Computed values

We ran GGA-PBEsol on GaVC2 (P63mc) and found that its lattice parameter along the a axis is 3.317 angstrom.
We ran r2SCAN+D3(BJ) on 2H-niobium diselenide and found that its lattice parameter along the a axis is 3.461 angstrom and its unit-cell edge length c is 12.57 angstrom. Experimentally, it has a = 3.45, c = 12.54 Å (X-ray diffraction).
We ran r2SCAN+D3(BJ) on monoclinic In3Ga3Se2Te4 (Cm) and found that its lattice parameter along the a axis is 18.19 angstrom, its lattice parameter b is 4.087 angstrom, its unit-cell edge length c is 10.59 angstrom, its ρ is 5.300 g/cc, its nearest-neighbor distance averaged over all atoms is 2.612 angstrom and its conventional unit-cell parameter β is 103.3 deg.
When zinc-blende cadmium sulphide is calculated with GGA-PBE, the lattice parameter along the a axis is 5.938 angstrom. In experiments on it, a = 5.83 Å (zincblende, 300 K).
We ran GGA-PBE on B2 rhodium aluminide and found that its lattice parameter along the a axis is 3.009 angstrom, its ρ is 7.914 g/cc, its nearest-neighbor distance averaged over all atoms is 2.606 angstrom and its smallest interatomic separation is 2.606 angstrom. Experimentally, it has a = 2.98 Å (CsCl type) and a density of 8.1 g/cm³ (X-ray).
We ran GGA-PBEsol on a film with its surfaces parallel to the (111) planes of cobalt disilicide (CoSi2) (thickness t ≈ 9 Å) and found that its lattice parameter along the a axis is 3.756 angstrom and its nearest-neighbor distance averaged over all atoms is 2.286 angstrom.
We ran GGA-PBEsol on SiSn (Cm) and found that its lattice parameter along the a axis is 7.312 angstrom, its lattice parameter b is 4.224 angstrom and its unit-cell edge length c is 17.58 angstrom.
We ran GGA-PBE on an Al substitutional on Zn (site 3 of 3) in rhombohedral MgZn5O6 (R3) (1/10 substitution) and found that its lattice parameter along the a axis is 5.690 angstrom, its unit-cell edge length c is 15.84 angstrom, its average bond length at the dopant site (4 nearest neighbors) is 1.814 angstrom and its lattice volume change on a per-atom basis is -0.192 %.
When rhombohedral Ca2ScRuO6 (R-3) is calculated with GGA-PBE, the lattice parameter along the a axis is 5.613 angstrom, the unit-cell edge length c is 13.50 angstrom, the ρ is 4.357 g/cc, the nearest-neighbor distance averaged over all atoms is 2.051 angstrom and the average distance d_avg from Ca to the 12 nearest atoms is 2.809 angstrom.
We ran r²SCAN on a Pd substitutional on Ru in cubic RuGe (Pm-3m) (1/16 substitution) and found that its lattice parameter along the a axis is 3.021 angstrom, its average bond length at the dopant site (8 nearest neighbors) is 2.672 angstrom and its lattice volume change on a per-atom basis is 0.857 %.
When rhombohedral ordered In0.4Ga0.2Al0.4N (R3m) is calculated with GGA-PBEsol, the lattice parameter along the a axis is 3.277 angstrom and the unit-cell edge length c is 40.59 angstrom.
When matlockite-type BaFCl (P4/nmm) is calculated with GGA-PBE, the lattice parameter along the a axis is 4.431 angstrom, the unit-cell edge length c is 7.328 angstrom, the ρ is 4.427 g/cc, the nearest-neighbor distance averaged over all atoms is 2.864 angstrom and the average distance d_avg from Ba to the 4 nearest atoms is 2.674 angstrom. In the lab, it shows a = 4.38, c = 7.23 Å (E01 type, X-ray diffraction) and a density of 4.51 g/cm³ (tetragonal, 291 K).
We ran GGA-PBE on a Cd substitutional on Na in cubic ordered Na0.25Li1.75O (P-43m) (1/4 substitution) and found that its lattice parameter along the a axis is 4.829 angstrom, its average bond length at the dopant site (10 nearest neighbors) is 2.428 angstrom and its lattice volume change on a per-atom basis is 2.990 %.
When aluminum nitride (AlN) is calculated with r²SCAN, the lattice parameter along the a axis is 3.107 angstrom and the unit-cell edge length c is 4.978 angstrom. When it is measured, a = 3.11, c = 4.982 Å (fully relaxed).
When GeSiO4 (C2) is calculated with GGA-PBEsol, the lattice parameter along the a axis is 8.908 angstrom, the lattice parameter b is 5.042 angstrom, the unit-cell edge length c is 8.421 angstrom, the ρ is 2.893 g/cc, the nearest-neighbor distance averaged over all atoms is 1.675 angstrom and the conventional unit-cell parameter β is 90.89 deg.
We ran r²SCAN on an I substitutional on Se in B3 magnesium selenide (3.7% I substitution) and found that its lattice parameter along the a axis is 5.961 angstrom, its average bond length at the dopant site (4 nearest neighbors) is 2.914 angstrom and its lattice volume change on a per-atom basis is 1.106 %.
We ran GGA-PBEsol on Sn3SiC4 (P-43m) and found that its lattice parameter along the a axis is 4.855 angstrom.
We ran r²SCAN on HfGeO4 (Cmmm) and found that its lattice parameter along the a axis is 6.486 angstrom, its lattice parameter b is 6.623 angstrom, its unit-cell edge length c is 3.044 angstrom, its ρ is 8.001 g/cc, its nearest-neighbor distance averaged over all atoms is 1.932 angstrom and its smallest interatomic separation is 1.883 angstrom.
When CsCl-type MnZn is calculated with GGA-PBE, the lattice parameter along the a axis is 3.026 angstrom. Experiment gives it a = 3.07 Å (diffraction).
We ran GGA-PBEsol on a H substitutional on O in cubic CaPd3O4 (Pm-3n) (1/16 substitution) and found that its lattice parameter along the a axis is 5.716 angstrom, its average bond length at the dopant site (3 nearest neighbors) is 1.843 angstrom and its lattice volume change on a per-atom basis is -0.685 %.
When monoclinic NbSnS4 (C2/m) is calculated with PBE+D3(BJ), the lattice parameter along the a axis is 12.82 angstrom, the lattice parameter b is 3.512 angstrom, the unit-cell edge length c is 6.441 angstrom, the ρ is 4.487 g/cc, the nearest-neighbor distance averaged over all atoms is 2.490 angstrom and the conventional unit-cell parameter β is 119.9 deg.
We ran r²SCAN on tetragonal YBi2O4Cl (P4/mmm) and found that its lattice parameter along the a axis is 3.864 angstrom and its unit-cell edge length c is 8.972 angstrom. Experiment gives it a = 3.849, c = 8.885 Å (powder X-ray diffraction).
When Cd substituting for Ag in Heusler LiAg2Sn (Fm-3m) (1 in 16) is calculated with GGA-PBE, the lattice parameter along the a axis is 6.707 angstrom, the average bond length at the dopant site (8 nearest neighbors) is 2.965 angstrom and the lattice volume change on a per-atom basis is 1.010 %.
When a Sr substitutional on Y (site 2 of 2) in trigonal Y2LuScO6 (P3m1) (1/8 substitution) is calculated with GGA-PBE, the lattice parameter along the a axis is 3.611 angstrom, the unit-cell edge length c is 11.63 angstrom, the average bond length at the dopant site (7 nearest neighbors) is 2.550 angstrom and the lattice volume change on a per-atom basis is 1.976 %.